{"formula": "Cd3ZnS3Se", "sg": "Pm", "xc": "PET-MAD-S 1.6+D3(BJ) (machine-learned potential)", "formation energy from the elements [eV/atom]": -0.9}
{"formula": "Ta3SnS6", "sg": "P63/mcm", "xc": "DFT (PBE)", "formation energy from the elements [eV/atom]": -1.0}
{"formula": "Sn2Si4C5Ge", "sg": "Pm", "xc": "PET-OMat-S (machine-learned potential)", "formation energy from the elements [eV/atom]": 0.3}
{"formula": "Sr3P4", "sg": "Fdd2", "xc": "PET-OMAD-S+D3(BJ) (machine-learned potential)", "formation energy from the elements [eV/atom]": -1.1}
{"formula": "Pt4SSeTe6", "sg": "Pm", "xc": "rev-vdW-DF2", "formation energy from the elements [eV/atom]": -0.3}
{"formula": "alpha-quartz germanium(IV) oxide", "sg": "P3121", "xc": "DFT (PBE)", "formation energy from the elements [eV/atom]": -1.6, "experiment": "formation enthalpy = -550 kJ/mol, or -1.9 eV/atom (298 K, thermochemical tables)"}
{"formula": "MgCo6Ge6", "sg": "P6/mmm", "xc": "SevenNet-l3i5 (machine-learned potential)", "formation energy from the elements [eV/atom]": -0.3}
{"formula": "Tm2VIr5C2", "sg": "P4/mbm", "xc": "DFT (PBE)", "formation energy from the elements [eV/atom]": -0.2}